Calculated properties

| Crystal | Space group | Case | Functional | Result | observed |
|---|---|---|---|---|---|
| Ca2NiWO6 | P21/c | (11-3) surface | r2SCAN+U | surface energy 1.3 J/m2 | - |
| Sc₂AsSe | P6₃/mmc | - | r2SCAN+rVV10 | magnetic moment 0.0 μB/atom | - |
| LaSiAs₃ (010) surface | Pna2₁ | - | r2SCAN meta-GGA | surface energy 0.7 J/m2 | - |
| InSc (110) surface | P4/mmm | - | r2SCAN meta-GGA | work function 3.8 eV | - |
| Al₄FeGd | P2₁/m | - | r2SCAN meta-GGA | calculated band gap 0.0 eV | - |
| Mg3Ni | P42/mnm | - | revTPSS | formation energy 0.0 eV/atom | - |
| Pt2Se3 | R-3m | (0001) surface | r2SCAN+rVV10 | work function 5.2 eV | - |
| AlNaK₂O₃ (110) surface | C2/m | - | r2SCAN meta-GGA | surface energy 0.6 J/m2 | - |
| Pt₃HgO₆ | Cmmm | - | r2SCAN meta-GGA | shear modulus 71 GPa; Young's modulus 193 GPa | - |
| Cu₂ScSi₂ (114) surface | I4/mmm | - | r2SCAN meta-GGA | surface energy 1.6 J/m2 | - |
| Sn₄FeMn | I422 | - | r2SCAN meta-GGA | formation energy 0.1 eV/atom | - |
| zinc-blende BePo | - | - | r2SCAN+rVV10 | shear modulus 35 GPa; Young's modulus 86 GPa | - |
| ZnNi₃Ti₂ (101̄2) surface | P3̄m1 | - | r2SCAN meta-GGA | surface energy 2.1 J/m2 | - |
| OsNbTa₂ (111) surface | Fm3̄m | - | r2SCAN meta-GGA | surface energy 3.2 J/m2 | - |
| Zr₂HfN₄ | Pnma | - | HSE06 hybrid DFT | formation energy -1.7 eV/atom | - |
| colquiriite-type CrCaLiF₆ | - | - | r2SCAN+U | formation energy -3.5 eV/atom | - |
| Li₄SeO₅ | C2/c | - | G₀W₀@r2SCAN | calculated excess of the least direct gap over the band gap by G0W0, before the exciton 0.13 eV | - |
| farringtonite Mg₃P₂O₈ | P2₁/c | - | r2SCAN meta-GGA | density 2.76 g/cm³; energy above competing phases -52 meV/atom; cohesive energy 5.52 eV/atom | density = 2.74 g/cm³ (farringtonite, measured specific gravity) |
| In₂FeLi₃O₆ | Fddd | - | HSE06 hybrid DFT | largest atomic moment 4.07 μB; magnetisation 0.00 T; lead of parallel spins over the best other order -8 meV per magnetic atom | - |
| In₂AsP | P4̄m2 | - | derived from DFT (r2SCAN) | band gap of the r2SCAN run from which G0W0 starts 0.53 eV | - |
| Al2Si2O7 | C2/c | - | DD-r2SCANH | calculated band gap 9.5 eV | - |
| Mg2TeO5 | C2/c | (10-1) surface | r2SCAN meta-GGA | surface energy 1.2 J/m2 | - |
| Be₂GeSiP₄ (110) surface | I4̄ | - | r2SCAN meta-GGA | surface energy 1.2 J/m2 | - |
| Ge4SeS3 | P-1 | (001) surface | r2SCAN meta-GGA | surface energy 0.1 J/m2 | - |
| scheelite-type CrTbO₄ | - | - | r2SCAN+U | volume 12 Å³/atom | CrTbO4 (I41/amd): volume = 13.48 Å³/atom (diffraction) |
| D019 SnFe₃ | P6₃/mmc | - | r2SCAN meta-GGA | largest atomic moment 2.78 μB; magnetisation 1.64 T; size of the spin polarisation at Fermi level 32 %; lead of parallel spins over the best other order 48.6 meV per magnetic atom | ordered moment = 2.27 μB (single crystal, for Fe, 2 K, SQUID saturation magnetisation per Fe), saturation magnetisation = 1.48 T (300 K) |
| cubic Laves phase Zn₂Zr | - | - | r2SCAN, harmonic | lowest optical phonon at Γ (negative if imaginary) by r2SCAN 116 cm⁻¹; highest phonon at Γ without the LO shift by r2SCAN 264 cm⁻¹; lowest phonon among the waves that double the cell (negative if imaginary) by r2SCAN 102 cm⁻¹; most imaginary phonon (negative, or 0 if there is none) by r2SCAN 0 cm⁻¹; top of the phonon spectrum by r2SCAN 264 cm⁻¹; mean phonon frequency by r2SCAN 150 cm⁻¹ | - |
| NaSrP₃O₉·3H₂O | P1̄ | - | r2SCAN0 | magnetic moment 0.0 μB/atom | - |
| Cs₂SiO₄H₂ | P1̄ | - | r2SCAN meta-GGA | shear modulus 6 GPa; Young's modulus 18 GPa | - |
| Ca2Ni7 | R-3m | (10-11) surface | r2SCAN meta-GGA | surface energy 1.6 J/m2 | - |
| chalcopyrite ZnGeP₂ | - | - | HSE06 hybrid DFT | calculated band gap 1.9 eV | band gap = 2.0 eV (single crystal, absorption edge and electroreflectance) |
| CuBa₂O₂Cl | R3̄m | - | r2SCAN+rVV10 | calculated band gap 2.5 eV | - |